Simulation summary

monoclinic NiBi₆Br (Cm, monoclinic) by r2SCAN meta-GGA -> net spin moment 0.0 Bohr magnetons per atom
monoclinic RbZrCl₅ (C2/m, monoclinic), compare: mixture by DFT (PBE) -> E_g (PBE) 3.06 eV
cubic Na₂WO₄ by PBE0 -> cell volume per atom 14 A^3/atom [measured: volume = 13.59 Å³/atom (298 K, diffraction)]
triclinic RbB₂F₇ (P1, triclinic) by r2SCAN+rVV10 -> crystal density 2.73 g/cm³, cohesive energy 5.12 eV/atom
orthorhombic CsHfOF₃ (Pmmm, orthorhombic) by r2SCAN, of the electrons alone, at long wavelengths -> birefringence 0.197, refractive index 1.616
FrGaSi2O6 (C2221) by r2SCAN meta-GGA -> formation enthalpy -2.7 eV/atom
orthorhombic Rb₂Zn(N₃)₄ (Pca2₁, orthorhombic) by r2SCAN meta-GGA -> net spin moment 0.0 Bohr magnetons per atom
tetragonal ZnCN₂ (P4₂/mmc, tetragonal) by DFT (PBEsol) -> theoretical bandgap energy 1.9 eV [measured: ZnCN2 (I-42d): band gap = 4.32 eV (indirect gap)]
ZnIn2Te4 (I-42m) by r2SCAN+rVV10 -> theoretical bandgap energy 1.1 eV [measured: ZnIn2Te4 (phase not stated): band gap = 1.35 eV (300 K, indirect, unpolarized, reflection)]
NH4IBr2 (P-42m) by HSE06+D3 -> theoretical E_g^dir 2.07 eV, crystal density 3.17 g/cm³, signed distance to the hull of all other phases (positive above) 15 meV/atom
orthorhombic K₂Zn₂BiP (Pmm2, orthorhombic) by r2SCAN+rVV10 -> crystal density 4.39 g/cm³, signed distance to the hull of all other phases (positive above) 47 meV/atom, cohesive energy 2.31 eV/atom
Na₄Al₃Ge₃O₁₂Cl sodalite by r2SCAN, of the electrons alone, at long wavelengths -> refractive index 1.527, birefringence 0.000